Task: estimate the HSE06 result for Ag2CdSiTeSe3 in P1, triclinic.
Answer: theoretical E_gap 1.65 eV

Task: estimate the HSE06 result for Cu4SiP8 in I41/a, tetragonal.
Answer: theoretical E_gap 1.91 eV

Q: What does DD-r2SCANH with spin-orbit coupling give for SrPbO2 in P21/m, monoclinic?
A: The theoretical E_gap is 3.84 eV.

Q: What does HSE06 give for FeAl8Si7O28 in P1, triclinic?
A: The theoretical E_gap is 2.23 eV.

Task: estimate the HSE06 result for Mg2In2Se4S in P-3m1, trigonal.
Answer: theoretical E_gap 1.73 eV

Task: estimate the r2SCAN result for Ti7NbN8 in Fm-3m, cubic.
Answer: theoretical E_gap 0.00 eV

Q: What does HSE06 give for LiUF5 in I41/a?
A: The theoretical E_gap is 3.33 eV.

Q: What does evGW0 give for B4 magnesium sulfide?
A: The theoretical E_gap is 5.82 eV.

Q: What does HSE06 give for Ba7CdGa32O56 in C2, monoclinic?
A: The theoretical E_gap is 3.92 eV.

Task: estimate the HSE06 result for BaY2Se3 in P-3m1.
Answer: theoretical E_gap 0.00 eV

Task: estimate the r2SCANh result for Y2FeCrO6 in P21/c, monoclinic.
Answer: theoretical E_gap 2.54 eV

Q: What does HSE06+D3 give for CdSnSbAs in Cc, monoclinic?
A: The theoretical E_gap is 0.37 eV.

Q: What does HSEsol give for AuScO2 in P63/mmc, hexagonal?
A: The theoretical E_gap is 2.83 eV.

Task: estimate the HSE06 result for Zn2AlO2N in Cmc21.
Answer: theoretical E_gap 3.04 eV

Task: estimate the HSE06 result for Li2MgZrO4 in I-4m2.
Answer: theoretical E_gap 4.71 eV

Task: estimate the r2SCAN result for LiHf2N3 in Cmcm.
Answer: theoretical E_gap 0.94 eV

Q: What does r2SCAN+rVV10 give for Ti3InO in Cmcm?
A: The theoretical E_gap is 0.00 eV.

When GaAl3O6 (alloy, R-3c) is measured, the band gap is 7.88 eV (film, XPS energy-loss onset).
Task: estimate the HSE06 result for GaAl3O6 in R-3.
Answer: theoretical E_gap 6.89 eV

Q: What does HSE06 give for CdAu4Ge2S7 in Cc, monoclinic?
A: The theoretical E_gap is 2.22 eV.

Q: What does G0W0 with spin-orbit coupling give for RbYCdS3 in Cmcm, orthorhombic?
A: The theoretical E_gap is 4.28 eV.

Experiment gives NaTaO3 (Pnma) a band gap of 4.0 eV (orthorhombic perovskite).
Task: estimate the HSE06 result for orthorhombic perovskite sodium tantalate in Pnma, orthorhombic.
Answer: theoretical E_gap 4.17 eV

Measurements on LiCdP (F-43m) find a band gap of 1.3 eV (half-Heusler).
Task: estimate the r2SCAN result for Nowotny–Juza LiCdP.
Answer: theoretical E_gap 1.11 eV

Task: estimate the HSE06 result for La8Sc7SbO24 in P-1, triclinic.
Answer: theoretical E_gap 3.16 eV

Task: estimate the r2SCAN result for Ti2Ge3 in Immm.
Answer: theoretical E_gap 0.00 eV